DFT (r2SCAN) gives Ca6GeO8 [Fm-3m] a V/N of 14.0 Å³ per atom. hybrid DFT (HSE06) predicts that Ta10VMo [I4/mmm] has a V/N of 17.5 Å³ per atom. LAK gives rutile GeO2 [P42/mnm] a V/N of 9.5 Å³ per atom. Measurements on GeO2 (P42/mnm) find a volume of 9.22 Å³/atom (diffraction). PET-OMAD-S (machine-learned potential) gives Ta5Mo2 [I4/mmm] a V/N of 16.9 Å³ per atom. DFT (r2SCAN) predicts that rhombohedral Li<sub>4</sub>BaP<sub>2</sub> [R-3m] has a V/N of 19.1 Å³ per atom. DFT (r2SCAN) gives orthorhombic Zr<sub>2</sub>Zn<sub>3</sub>In [Pmm2] a V/N of 18.3 Å³ per atom. DFT (r2SCAN) gives HgZn4Te5 [R3m] a V/N of 29.9 Å³ per atom. DFT (r2SCAN) gives orthorhombic Rb<sub>2</sub>NaAgTiSe<sub>4</sub> [C222] a V/N of 31.6 Å³ per atom. PET-OMat-S (machine-learned potential) predicts that tetragonal Tl<sub>2</sub>HSI [P4mm] has a V/N of 31.9 Å³ per atom. DFT (r2SCAN) gives orthorhombic K<sub>2</sub>Li<sub>4</sub>BiAs [Pmm2] a V/N of 26.2 Å³ per atom. HSE06+D3(BJ) predicts that monoclinic Pt<sub>3</sub>TeS<sub>5</sub> [Cm] has a V/N of 18.3 Å³ per atom. DFT-PBEsol gives orthorhombic Ca<sub>3</sub>SiO [Imma] (+2% (001) biaxial strain) a V/N of 20.9 Å³ per atom. Experiment gives unstrained Ca3SiO (Pnma) a volume of 20.98 Å³/atom (diffraction). PET-OMat-S (machine-learned potential) predicts that anticotunnite Li<sub>2</sub>O has a V/N of 7.9 Å³ per atom. Measurements on Li2O (Fm-3m) find a volume of 8.23 Å³/atom (diffraction). r2SCAN+rVV10 gives cubic YZrF<sub>6</sub> [Fm-3m] (under uniaxial strain of +1% in the [110] direction) a V/N of 19.5 Å³ per atom. SG4 gives orthorhombic Cs<sub>2</sub>KNaOAt<sub>2</sub> [Immm] a V/N of 39.4 Å³ per atom. hybrid DFT (HSE06) predicts that orthorhombic Na<sub>2</sub>InGaH<sub>4</sub> [Amm2] (under uniaxial strain of +0.8% in the [001] direction) has a V/N of 16.6 Å³ per atom. HISS gives orthorhombic BaZnSn [Cmcm] a V/N of 31.7 Å³ per atom. Experimentally, BaZnSn (P63/mmc) has a volume of 31.37 Å³/atom (diffraction). AM05 predicts that Heusler CrFe2Ga [Fm-3m] has a V/N of 11.0 Å³ per atom. As measured, it has a volume of 12.35 Å³/atom (diffraction). rev-vdW-DF2 predicts that rhombohedral CaAs<sub>2</sub>S<sub>4</sub> [R-3m] has a V/N of 21.2 Å³ per atom. BEEF-vdW predicts that MoSi2-type Ti<sub>2</sub>Pd [I4/mmm] has a V/N of 16.3 Å³ per atom. As measured, it has a volume of 16.00 Å³/atom (diffraction). PBEsol+D3(BJ) gives beta-Sn (+2% (110) biaxial strain) a V/N of 26.5 Å³ per atom. In experiments on unstrained Sn (I41/amd), the volume is 27.05 Å³/atom (diffraction). HSE06+D3(BJ) predicts that Zr2SnS2Se4 [P3m1] (+2.4% uniaxial strain along [11-20]) has a V/N of 23.4 Å³ per atom. SevenNet-0 (machine-learned potential) predicts that monoclinic BaBi<sub>2</sub>S<sub>3</sub>O<sub>3</sub> [Cm] has a V/N of 23.3 Å³ per atom. rev-vdW-DF2 gives rhombohedral As<sub>2</sub>SSe<sub>2</sub> [R-3m] (-1.5% (0001) biaxial strain) a V/N of 22.0 Å³ per atom.